tetragonal CClN [I4mm, tetragonal], at 1.5 GPa / HSE06+D3 / volume per atom 21 A^3/atom; vs experiment: CClN (Pmmn) at ambient pressure: volume 21.63 Å³/atom (diffraction)
Ti4Mo3 [Cm] / PET-MAD-S 1.6 (machine-learned potential) / volume per atom 16 A^3/atom
monoclinic C16H10HgN4S4 [C2, monoclinic] / HSE06+D3 / volume per atom 13 A^3/atom; vs experiment: volume 12.51 Å³/atom (105 K, diffraction)
orthorhombic GaOBr [Pmmn, orthorhombic] / r2SCAN+rVV10+SOC / volume per atom 18 A^3/atom
rhombohedral Fe3MnSi4 [R3, rhombohedral] / PET-OMat-S (machine-learned potential) / volume per atom 11 A^3/atom
tetragonal Nb5Se4 [I4/m, tetragonal], +0.75% [100] uniaxial strain / PBEsol / volume per atom 18 A^3/atom
TiRhCu2Ni2 [Imm2] / PBEsol / volume per atom 12 A^3/atom
rhombohedral SrAg3 [R-3m, rhombohedral] / LDA / volume per atom 23 A^3/atom
C8H14O4 [P1], at 0.5 GPa / PET-OMAD-S+D3(BJ) (machine-learned potential) / volume per atom 8 A^3/atom; vs experiment: C8H14O4 (P1) at ambient pressure: volume 8.53 Å³/atom (296 K, diffraction)
tetragonal Au4CuBi4 [I-42m, tetragonal], at 6 GPa / PET-OMat-S (machine-learned potential) / volume per atom 23 A^3/atom
Y4Pt3Ga [Pmm2], -2% biaxial strain in the (001) plane / r2SCAN / volume per atom 22 A^3/atom
triclinic FeVSb2O8F2 [P-1, triclinic] / WC / volume per atom 13 A^3/atom